DFT results

Compound  Symmetry  Case  Method  G-modulus [GPa]  E [GPa]  measured
chalcopyrite InLiS2  -  -  r2SCAN+rVV10  17  46  -
TeF4  P212121  -  r2SCAN+rVV10  13  32  -
Li2Zn6FeGaO14C2  Pc, monoclinic  -  r2SCAN+U  35  95  -
Nb2Pd3Ni3Li4O16  Cm, monoclinic  -  r2SCAN+U  63  164  -
AlAgTe2  I-42d, tetragonal  -  r2SCAN+rVV10  17  46  -
YCaNTe  R3m, rhombohedral  -  r2SCAN+rVV10  51  126  -
UMn2CdO6  R3, rhombohedral  -  r2SCAN+U+rVV10  39  106  -
Ga2BaGeSiO8  C2/c, monoclinic  nonmagnetic calculation  r2SCAN meta-GGA  29.6  79  -
Mn4SiSe2  I4/mmm  -  r2SCAN meta-GGA  17  40  -
ordered Mg0.5Zn0.5TcO3  R3, rhombohedral  -  r2SCAN meta-GGA  90  235  -
CuBaB2O5  C2, monoclinic  -  r2SCAN+U  26  70  -
CuHfSi  Pnma, orthorhombic  -  r2SCAN meta-GGA  95  239  -
FeYO3  R3m, rhombohedral  -  r2SCAN meta-GGA  64  170  -
NiFeO2(OH)2  Cc  -  r2SCAN+U  85  212  -
VO5P  Cmcm, orthorhombic  -  r2SCAN meta-GGA  61  159  -
Fe4YSi2  Pnnm, orthorhombic  -  r2SCAN meta-GGA  76  192  -
ZnFe2Ti  Fm-3m, cubic  -  r2SCAN meta-GGA  42  113  -
Ni2Al6O11  P-3  -  r2SCAN+U  145.7  363  -
Be3Ni6MnSi2  P4/nmm, tetragonal  -  r2SCAN meta-GGA  76  202  -
VMgO2  P2/c, monoclinic  -  r2SCAN meta-GGA  118  290  -
Cr2MgC  P63/mmc, hexagonal  -  DFT (PBEsol)  104  248  -
VTiCa2N4  P21/m, monoclinic  -  r2SCAN meta-GGA  64  166  -
Zn3P2O8  P-1, triclinic  -  r2SCAN meta-GGA  41  107  -
InGeRuO6  P312, trigonal  -  r2SCAN meta-GGA  87  225  -
LaMnGa  P4/nmm  -  r2SCAN meta-GGA  31  77  -
NiO  P63/mmc, hexagonal  -  r2SCAN+U  93  243  NiO (Fm-3m): shear modulus = 90.8 GPa (at 298 K, from the elastic constants), Young's modulus = 231.9 GPa (single crystal, 298 K)
La4Cu3WO12  P63/mmc  -  r2SCAN+U  47  125  -
Mg2P2O7  P42/ncm, tetragonal  -  r2SCAN+rVV10  9  24  -
NiB  Cmcm, orthorhombic  -  r2SCAN meta-GGA  121  317  -
Sn2Sb  R-3m  -  r2SCAN+rVV10  23  57  -
V3Cr2N3  I4/mmm, tetragonal  -  r2SCAN meta-GGA  161  387  -
InZn2Au  Pmmn, orthorhombic  -  r2SCAN+rVV10  25  69  -